At the r2SCAN meta-GGA level, LaNaTe2 in R-3m, No. 166 shows a formation energy of -1.67 eV/atom. At the HSE06 hybrid DFT level, GaAl2In3Sb6 in C2/m, No. 12 shows a formation energy of 0.01 eV/atom. According to HSE06 hybrid DFT, Ga3AlN2P2 in P3m1, No. 156 has a formation energy of -0.31 eV/atom. At the r2SCAN meta-GGA level, MgHfB4 in P6/mmm, No. 191 ((2+2) SL) shows a formation energy of -0.62 eV/atom. According to HSE06 hybrid DFT, CoV in P2/m, No. 10 has a formation energy of 0.14 eV/atom. According to SOGGA, Zn6AuCa2 in P-3m1, No. 164 has a formation energy of -0.28 eV/atom. At the r2SCAN+rVV10 level, TaTi5 in P-62m, No. 189 shows a formation energy of 0.06 eV/atom. According to r2SCAN+SOC, In3SeS in P2/m, No. 10 has a formation energy of -0.49 eV/atom. Measurements on WPbO4 (I41/a) find a formation enthalpy of -1121 kJ/mol (298 K, Kubaschewski's thermochemical tables). According to r2SCAN meta-GGA, scheelite-type WPbO4 in I4_1/a, No. 88 (initially C2/c) has a formation energy of -2.09 eV/atom. According to r2SCAN+SOC, Pt3In2Cu in P-3m1 has a formation energy of -0.16 eV/atom. At the r2SCAN-L level, TiPdSi2 in Pmn21 (remark: doubtful: it includes the strain energy of another functional's geometry) shows a formation energy of -0.40 eV/atom. According to MS1, Al2AgCu5 in P4/mmm has a formation energy of -0.19 eV/atom. According to HSE06 hybrid DFT, ordered ZnSe0.6Te0.4 in Imm2, No. 44 has a formation energy of -0.75 eV/atom. At the DFT-LDA level, Ag3Au in P-6m2, No. 187 shows a formation energy of -0.01 eV/atom. At the AM05 level, NiZrSi in P6_3mc, No. 186 (remark: doubtful: it includes the strain energy of another functional's geometry) shows a formation energy of -0.95 eV/atom. At the DFT (PBEsol) level, CrNi in P4/mmm shows a formation energy of 0.04 eV/atom.